First-principles data

Compound & Symmetry & Theory & Remark & Result & experimental value \\
\hline
PbZn$_4$SSe$_4$ & No. 119 & r2SCAN meta-GGA & - & hole eff. mass (directional harmonic avg.) 0.800 m0 & - \\
Mn$_2$Fe$_5$Ni$_3$ & No. 10 & rev-vdW-DF2 & doubtful: it includes the strain energy of another functional's geometry & formation enthalpy -0.01 eV atom⁻¹ & - \\
SbAlO$_3$ & No. 160 & vdW-DF3-opt1 & - & volume 11.3 Å³/atom & - \\
Hg$_3$Bi$_2$S$_2$Cl$_8$ & No. 12 & HSE06@PBE & - & calculated lowest direct band-gap energy E$_{dir}$ 4.124 eV & band gap = 3.26 eV (optical measurement) \\